DFT results

With GW (G0W0 from PBEsol), we obtain for tetragonal Cu2SrO2 [No. 141] a theoretical Eg of 2.52 eV. Experimentally, Cu2SrO2 (I41/amd) has a band gap of 3.2 eV (p-type). Calculations on monoclinic Ag7Ni3 [No. 12] with PBEsol+DMFT yield a theoretical Eg of 0.00 eV. Calculations on tetragonal ordered Ge0.125Si0.875 [No. 115] with PBE0@PBE yield a theoretical Eg of 1.67 eV. Calculations on tetragonal PdPt4MgSb [No. 123] (under biaxial strain of -1.5% in the (001) plane) with PBEsol+DMFT yield a theoretical Eg of 0.00 eV. Calculations on C7H10Se5 [P1] with DFT-LDA yield a theoretical Eg of 1.34 eV. With GAM, we obtain for CoNiAl2 [Fm-3m] a theoretical Eg of 0.00 eV. With hybrid DFT (HSE06), we obtain for Li2SrAsP [I4mm] a theoretical Eg of 0.43 eV. Calculations on Sn3Se4 [C2/m] (-3% biaxial strain in the (001) plane, other dimensions held) with WC yield a theoretical Eg of 0.00 eV. With HSE12s, we obtain for hexagonal zirconium disilicide (ZrSi2) [No. 181] a theoretical Eg of 0.00 eV. In the lab, ZrSi2 (Cmcm) shows a band gap of 0 eV (metallic, no gap). With DFT (r2SCAN), we obtain for NaLiRu2Se6 [C2] a theoretical Eg of 0.00 eV. Calculations on W2SSe3 [P3m1] with HSE06+D3(BJ) yield a theoretical Eg of 1.41 eV. With hybrid DFT (HSE06), we obtain for stannite copper cadmium germanium selenide (under biaxial strain of -4.5% in the (100) plane) a theoretical Eg of 0.85 eV. When unstrained Cu2CdGeSe4 (tetragonal stannite, I-42m) is measured, the band gap is 1.2 eV (single crystal, 300 K, optical absorption). With hybrid DFT (HSE06), we obtain for Ga3Al5P7As [R3m] (+1.5% biaxial strain in the (0001) plane) a theoretical Eg of 2.17 eV. Calculations on wurtzite gallium arsenide (under biaxial strain of -3% in the (11-20) plane) with DFT (PBEsol) yield a theoretical Eg of 0.33 eV. Experimentally, unstrained GaAs (phase not stated) has a band gap of 1.4 eV (direct, absorption edge). With r2SCAN+D3(BJ), we obtain for paraelectric thiourea (CH4N2S) a theoretical Eg of 3.68 eV. Calculations on trigonal Sn4GeS4Se6 [No. 156] (+3.6% [0001] uniaxial strain, lateral dimensions fixed) with OFR2 (remark: doubtful: the gap is so narrow that the bands may be crossed or inverted) yield a theoretical Eg of 0.07 eV.